Crystal  Space group  System  experimental value  Theory  Result
cubic LaRhTe  F4̄3m  -  -  r2SCAN  density 8.01 g/cm³; cohesive energy 5.15 eV/atom
hexagonal Sm₅CuBi₃  P6₃/mcm  -  -  PBEsol  energy to lift an f electron into the empty bands, in the Hubbard-I limit 5.2 eV
orthorhombic LiLaGdTe₃  Cmcm  -  -  PBE  largest atomic moment 6.82 μB; magnetisation 0.00 T; size of the spin polarisation at Fermi level 0.0 %; lead of parallel spins over the best other order -5 meV per magnetic atom
rhombohedral CrCl₃  -  u: 7.1, double counting: following, kelvin: 600  CrCl3 (R-3): optical gap 1.76 eV (single crystal, low-temperature absorbance)  PBEsol+DMFT at 600 K with U = 7.1 eV, paramagnetic  paramagnet's gap by DMFT 1.8 eV; paramagnet's largest lasting local moment along one axis by DMFT 3.1 μB; largest instantaneous local moment along one axis by DMFT 3.22 μB
tetragonal UCo₂Ge₂  I4/mmm  -  volume 15.81 Å³/atom (diffraction)  r2SCAN  volume 16 Å³ per atom
hexagonal ordered CuTe₀.₅Se₁.₅  P6₃cm  -  -  HSE06  calculated least direct gap 1.26 eV
cubic Cs₂MnI₆  Fm3̄m  -  -  r2SCAN+U+rVV10  largest atomic moment 4.15 μB; magnetisation 0.10 T; size of the spin polarisation at Fermi level 58 %; lead of parallel spins over the best other order 44 meV per magnetic atom
tetragonal VO  P4₂/mmc  -  VO (face-centred cubic, Fm-3m): formation enthalpy -431.8 kJ/mol (298 K)  r2SCAN+U  formation energy -1.8 eV per atom
trigonal NaBiCd₂Se₄  P3̄m1  -  -  r2SCAN  volume 28 Å³ per atom
triclinic Cs₂NaP₇  P1  -  -  HSEsol  calculated least direct gap 2.94 eV; density 2.43 g/cm³; energy above competing phases 43 meV/atom
tetragonal PbMnO₃  P4mm  -  -  r2SCANh  calculated least direct gap 1.20 eV; density 8.59 g/cm³
Li4NbSe2Cl3  R3m  -  -  HSE06+D3  volume 16 Å³ per atom